First-principles data

According to r2SCAN, FeBi2 [I4/mcm] (↑↓↑↓ spin order) has a calculated E_g of 0.00 eV.

According to HSE06, LiLa2RuO6 [P2_1/c] (biaxial ε_∥ = -2.4%, (001) plane) has a strong-absorption edge at α = 10 × 10⁴ cm⁻¹ of 3.545 eV, a reflectance at 589 nm of 17.03 %, a refractive index at a wavelength of 589 nm of 2.405, an optical constant k at λ = 589 nm of 0.000, a refractive index at a wavelength of 193 nm of 2.792 and an optical constant k at λ = 193 nm of 0.416.

According to HLE16, RbKHfCl6 [I-4] has an average ε_∞ of 2.440, a long-wavelength index of refraction (isotropic average) of 1.562 and a birefringence n_∥ − n_⊥ relative to the optic axis of -0.001.

According to HSE06, InBi (indium bismuthide) [P4/nmm] (-2% axial strain in the [110] direction) (remark: doubtful: the k-mesh, or the interpolation on it, may be too coarse) has a DOS within ~0.2 eV of E_F of 0.122 states/eV per atom.

According to HSE06, LiAs3O8 [C2/m] has a calculated E_g of 3.18 eV.

At the MACE-MPA-0 (machine-learned potential) level, ordered Hf0.75Zr0.25O2 [P-4m2] (biaxial ε_∥ = -2%, (110) plane) shows an average volume per atom of 11.0 Å³/atom.

According to r2SCAN, triclinic CaGe2O5 (under 6 GPa) has an average volume per atom of 10.9 Å³/atom. Experiment gives CaGe2O5 (P-1) at ambient pressure a volume of 11.35 Å³/atom (diffraction).

According to r2SCAN, Ge4SiC [P3m1] (-2% biaxial strain in the (0001) plane) has a lattice parameter along the a axis of 3.648 Å, a unit cell dimension c of 9.326 Å, a ρ of 5.108 g cm⁻³, a mean NN distance of 2.198 Å, a shortest Ge nearest-neighbour distance of 2.010 Å and a maximum first-shell bond length around germanium of 2.409 Å.

According to r2SCAN, Rb2TeCl4Br2 [I4/mmm] (-1.6% axial strain in the [110] direction) has a m_e* of 0.53 m_0.

At the MACE-MPA-0 (machine-learned potential) level, V4IrNi3 [R-3m] shows an average volume per atom of 12.9 Å³/atom.

At the PBE0 level, AlAs (aluminum arsenide) [Pa-3] shows a calculated min. direct gap of 1.708 eV. Measurements on AlAs (cubic, F-43m) find a smallest direct gap of 2.95 eV.

According to vdW-DF, Ti3VRu2Si4 [Amm2] (+3% axial strain in the [010] direction) has a net magnetization of 0.09 μB per atom.

According to HSE06, Ru4RhNi [P3m1] (under 2.5 GPa) has a DOS within ~0.2 eV of E_F of 0.703 states/eV per atom.

According to r2SCAN, LaPd4Al3 [C2/m] (biaxial ε_∥ = -2%, (0001) plane) has an average volume per atom of 17.4 Å³/atom.

At the MN15-L level, PbF4 (lead tetrafluoride) [C2/c] shows a calculated min. direct gap of 1.927 eV.

At the r2SCAN level, Au3Mg4 [I4/mmm] (+1.2% biaxial strain in the (110) plane) shows an average volume per atom of 18.8 Å³/atom.

According to PET-OMAD-S (machine-learned potential), ordered Mg0.2Hg0.8Se0.2Te0.8 [Imm2] has a G_Hill of 10.87 GPa, an E_VRH of 29.98 GPa, a ν_H of 0.379, an isotropic aggregate V_P of 2.803 km s⁻¹, a shear sound speed (polycrystalline) of 1.238 km s⁻¹ and a Debye temperature (elastic) of 129.5 K.

According to WC, Sr2NiTaO6 [Fm-3m] has a calculated E_g of 0.00 eV.

According to BEEF-vdW, RuCo [Pmma] (remark: doubtful) has a formation energy per atom of 0.12 eV atom⁻¹.

At the PBEsol level, NiGaGe2O6 [R3] shows a formation energy per atom of -1.43 eV atom⁻¹.

According to PBEsol, PdNi5B2 [Immm] has an average volume per atom of 10.0 Å³/atom.

At the r2SCANh level, C8H6N2O2S4 [P-1] (at 6 GPa) shows a calculated E_g of 1.18 eV.

According to PBEsol, NaAgGaAlO4 [C2] has a m_e* of 0.33 m_0.

At the HSE06+D3(BJ) level, C4H4N8 [P2_1/c] (under 6 GPa) shows a calculated min. direct gap of 3.096 eV.